When Hf2PtAu (space group Cmmm) is calculated with GGA-PBEsol (remark: doubtful: it relaxed to a cell whose proportions differ from the given one's by over 8%; without LO-TO splitting), the highest zone-center phonon frequency is 150 cm⁻¹.
We ran GGA-PBEsol on Zr2N2Se (space group P63/mmc) ((0001) plane strained biaxially by +1%, remaining dimensions unchanged) (remark: without LO-TO splitting) and found that its highest zone-center phonon frequency is 629 cm⁻¹.
When Sr2HfAlO6 (space group Fm-3m) is calculated with GGA-PBEsol (remark: without LO-TO splitting), the highest zone-center phonon frequency is 798 cm⁻¹.
We ran HSE on Ti2Rh (space group I4/mmm) ((001) biaxial strain, ε = -3.6%) (remark: without LO-TO splitting) and found that its highest zone-center phonon frequency is 366 cm⁻¹.
We ran MACE-MPA-0 (machine-learned potential) on HfTiOS (space group P-3m1) (remark: without LO-TO splitting) and found that its highest zone-center phonon frequency is 380 cm⁻¹.
When Ni2Ga2Sn (space group P-3m1) is calculated with r²SCAN (remark: without LO-TO splitting), the highest zone-center phonon frequency is 265 cm⁻¹.
We ran r²SCAN on ordered HgSn0.5Ge0.5Sb2 (space group I-4) (remark: without LO-TO splitting) and found that its highest zone-center phonon frequency is 205 cm⁻¹.
We ran GGA-PBEsol on Gd2ScInO (space group P4/mmm) (remark: not the ground state; without LO-TO splitting) and found that its highest zone-center phonon frequency is 406 cm⁻¹.
When Ga4Al3NAs6 (space group R3m) is calculated with GGA-PBEsol (remark: without LO-TO splitting), the highest zone-center phonon frequency is 575 cm⁻¹.
We ran HSE on PdPtH6 (space group R-3) (remark: without LO-TO splitting) and found that its highest zone-center phonon frequency is 2107 cm⁻¹.
When YGaH6 (space group R-3m) ((0001) biaxial strain, ε = +1%) is calculated with HSE (remark: without LO-TO splitting), the highest zone-center phonon frequency is 1646 cm⁻¹.
When CrMn2Ni (space group Fm-3m) is calculated with GGA-PBEsol (remark: doubtful; without LO-TO splitting), the highest zone-center phonon frequency is 259 cm⁻¹.
When NbGa (space group Cmcm) is calculated with DFT-LDA (remark: without LO-TO splitting), the highest zone-center phonon frequency is 309 cm⁻¹.
We ran r²SCAN on ordered Sn0.125Ge0.125Si0.75 (space group Pmm2) (pressurized to 2 GPa) (remark: without LO-TO splitting) and found that its highest zone-center phonon frequency is 497 cm⁻¹.
When BaV2PdO8 (space group P-3) ((11-20) biaxial strain, ε = +2%) is calculated with GGA-PBEsol (remark: without LO-TO splitting), the highest zone-center phonon frequency is 925 cm⁻¹.
When wolframite-type MgMoO4 (space group P2/c) is calculated with HSE (remark: without LO-TO splitting), the highest zone-center phonon frequency is 933 cm⁻¹.
We ran r²SCAN on Pb3Sn2S4Se (space group R3m) ((0001) biaxial strain, ε = -1.6%) (remark: without LO-TO splitting) and found that its highest zone-center phonon frequency is 239 cm⁻¹.
We ran PET-OMat-S (machine-learned potential) on Cd3HgTe4 (space group R3m) (remark: without LO-TO splitting) and found that its highest zone-center phonon frequency is 145 cm⁻¹.
We ran r²SCAN on CoRh2In (space group Fm-3m) (remark: without LO-TO splitting) and found that its highest zone-center phonon frequency is 212 cm⁻¹.
We ran GGA-PBEsol on chalcopyrite MgSiN2 (pressurized to 20 GPa) (remark: without LO-TO splitting) and found that its highest zone-center phonon frequency is 968 cm⁻¹. In experiments on MgSiN2 (wurtzite-derived orthorhombic, Pna21) at ambient pressure, the highest zone-centre phonon is 1026 cm⁻¹ (powder, Raman).
We ran HSE on Zr3SiO (space group Cmcm) (remark: without LO-TO splitting) and found that its highest zone-center phonon frequency is 450 cm⁻¹.
When B8 BaO ((11-20) plane strained biaxially by -3%, remaining dimensions unchanged) is calculated with rigid-ion Morse (force field) (remark: without LO-TO splitting), the highest zone-center phonon frequency is 504 cm⁻¹. Experiment gives unstrained BaO (Fm-3m) a highest zone-centre phonon of 146 cm⁻¹ (infrared TO mode).
We ran MACE-MPA-0 (machine-learned potential) on Li2BaHfO4 (space group I-42m) (in the unit cell of Li2BaTiO4) (remark: without LO-TO splitting) and found that its highest zone-center phonon frequency is 682 cm⁻¹.
We ran GGA-PBEsol on Ag3Hg2In3Te8 (space group P-4) (remark: without LO-TO splitting) and found that its highest zone-center phonon frequency is 166 cm⁻¹.
We ran PET-MAD-S 1.6 (machine-learned potential) on ordered Cd0.75Hg0.25S0.5Se0.5 (space group R3m) ((10-10) biaxial strain, ε = +2%) (remark: without LO-TO splitting) and found that its highest zone-center phonon frequency is 274 cm⁻¹.
We ran HSE on FrRb2Ag3As2 (space group R-3m) (in the unit cell of FrRb2Ag3Sb2) (remark: without LO-TO splitting) and found that its highest zone-center phonon frequency is 209 cm⁻¹.
We ran rigid-ion Morse (force field) on Ba2Sc2O5 (space group P4/mmm) (pressurized to 3 GPa) (remark: without LO-TO splitting) and found that its highest zone-center phonon frequency is 877 cm⁻¹.
When Ga2Al5As2Sb5 (space group R3m) (+2.4% uniaxial strain along [0001], other dimensions held) is calculated with PET-OMat-S (machine-learned potential) (remark: without LO-TO splitting), the highest zone-center phonon frequency is 334 cm⁻¹.
We ran r²SCAN on Nb (space group Fddd) (at 9 GPa) (remark: without LO-TO splitting) and found that its highest zone-center phonon frequency is 250 cm⁻¹.
We ran MACE-MPA-0 (machine-learned potential) on Mg2ScPd2 (space group C2/m) (remark: without LO-TO splitting) and found that its highest zone-center phonon frequency is 247 cm⁻¹.
We ran PET-OMAD-S (machine-learned potential) on Tl3BiSe3 (space group R3m) (remark: without LO-TO splitting) and found that its highest zone-center phonon frequency is 161 cm⁻¹.
We ran GGA-PBEsol on RbBr2 (space group C2/m) (remark: without LO-TO splitting) and found that its highest zone-center phonon frequency is 227 cm⁻¹.